Simulation summary

In experiments on SiO2 (P42/mnm) at ambient pressure, the optical gap is 8.75 eV (single crystal, 290 K, optical absorption threshold). Within revPBE, rutile-type silica (at 6 GPa) is found to have a computed E<sub>g</sub> of 5.42 eV.
Within r2SCAN+D4, ordered In<sub>0.75</sub>Ga<sub>0.25</sub>P<sub>0.5</sub>As<sub>0.5</sub> (space group P-4m2) (+4.5% [100]/[001] shear strain) is found to have a computed E<sub>g</sub> of 0.31 eV.
ordered W<sub>0.25</sub>Mo<sub>0.75</sub>S<sub>0.75</sub>Te<sub>1.25</sub> (space group Pm) was studied in PBEsol, where its computed E<sub>g</sub> equals 0.75 eV.
Within PBEsol, spinel zinc indate is found to have a computed E<sub>g</sub> of 1.27 eV.
Ca1 Mg1 O1 S1 (space group R3m) was studied in revTPSS, where its computed E<sub>g</sub> equals 2.22 eV.
F3 La4 N3 (space group P2/m) (-4.5% equibiaxial strain in (001)) was studied in HSEsol, where its computed E<sub>g</sub> equals 1.56 eV.
Mo1 Re1 S3 Se1 (space group Pmm2) (under uniaxial strain of +1.6% in the [010] direction) was studied in optB88-vdW, where its computed E<sub>g</sub> equals 0.00 eV.
Within r2SCAN+rVV10, ordered In<sub>0.5</sub>Ga<sub>0.5</sub>S<sub>0.5</sub>Se<sub>0.5</sub> (space group R3m) (+0.8% equibiaxial strain in (0001)) is found to have a computed E<sub>g</sub> of 0.98 eV.
Within PBE, B1 Cu1 Ga1 Te4 (space group I-4) (under uniaxial strain of -1% in the [001] direction) is found to have a computed E<sub>g</sub> of 0.00 eV.
monoclinic lanthanum tantalate (space group P2<sub>1</sub>/c) (under uniaxial strain of +1% in the [010] direction) was studied in MS2, where its computed E<sub>g</sub> equals 3.66 eV.
As measured, unstrained MgO (Fm-3m) has a band gap of 7.77 eV. Within HSE06@PBE, MgO (magnesium oxide) (space group Fm-3m) (+4.5% equibiaxial strain in (111)) is found to have a computed E<sub>g</sub> of 5.48 eV.
Within PBE+D3(BJ), ordered In<sub>0.25</sub>Ga<sub>0.75</sub>Se<sub>0.75</sub>S<sub>0.25</sub> (space group P3m1) (+2% equibiaxial strain in (0001)) is found to have a computed E<sub>g</sub> of 0.36 eV.
Pt1 S2 Se2 W1 (space group Imm2) was studied in HSE06, where its computed E<sub>g</sub> equals 0.00 eV.
Hf1 K1 La1 O4 (space group P4/nmm) was studied in PBEsol, where its computed E<sub>g</sub> equals 3.42 eV.
ordered PbHf<sub>0.5</sub>Ti<sub>0.5</sub>O<sub>3</sub> (space group P4/mmm) was studied in PBEsol, where its computed E<sub>g</sub> equals 1.50 eV.
C7 Hf1 Ti6 (space group R-3m) ((0001) biaxial strain, ε<sub>∥</sub> = -4.5%, ε<sub>⊥</sub> = 0) was studied in PBE, where its computed E<sub>g</sub> equals 0.00 eV.
TiTa3NbC5 (space group Imm2) (-0.75% uniaxial strain along [001]) was studied in WC, where its computed E<sub>g</sub> equals 0.00 eV.
Experimentally, unstrained CuGaSe2 (chalcopyrite, I-42d) has a band gap of 1.67 eV (direct). chalcopyrite copper gallium diselenide (under uniaxial strain of +1% in the [110] direction) was studied in HSEsol, where its computed E<sub>g</sub> equals 1.24 eV.
In experiments on unstrained CsF (Fm-3m), the band gap is 10.0 eV. rock-salt CsF (space group Fm-3m) (+3% biaxial strain in the (001) plane) was studied in GW (G0W0 from PBE), where its computed E<sub>g</sub> equals 8.07 eV.
As measured, Ag1 Mg1 (Pm-3m) has a band gap of 0 eV (metallic, no gap). Within PBEsol, Ag1 Mg1 (space group P3m1) is found to have a computed E<sub>g</sub> of 0.00 eV.
ordered In<sub>0.8</sub>Al<sub>0.2</sub>As (space group I-4m2) (under uniaxial strain of -2.4% in the [100] direction) was studied in optB88-vdW, where its computed E<sub>g</sub> equals 0.00 eV.
In the lab, SrO (rock-salt, Fm-3m) shows a band gap of 5.9 eV. Within PBEsol, SrO (strontium oxide) (space group P6<sub>3</sub>/mmc) (P63/mmc symmetry prior to optimization) is found to have a computed E<sub>g</sub> of 3.00 eV.
Within optB88-vdW, a free-standing 2D crystal of In1 Sb1 Se1 Te2 is found to have a computed E<sub>g</sub> of 0.56 eV.
Sc4O3S3 (space group P2/m) was studied in HSE06, where its computed E<sub>g</sub> equals 0.97 eV.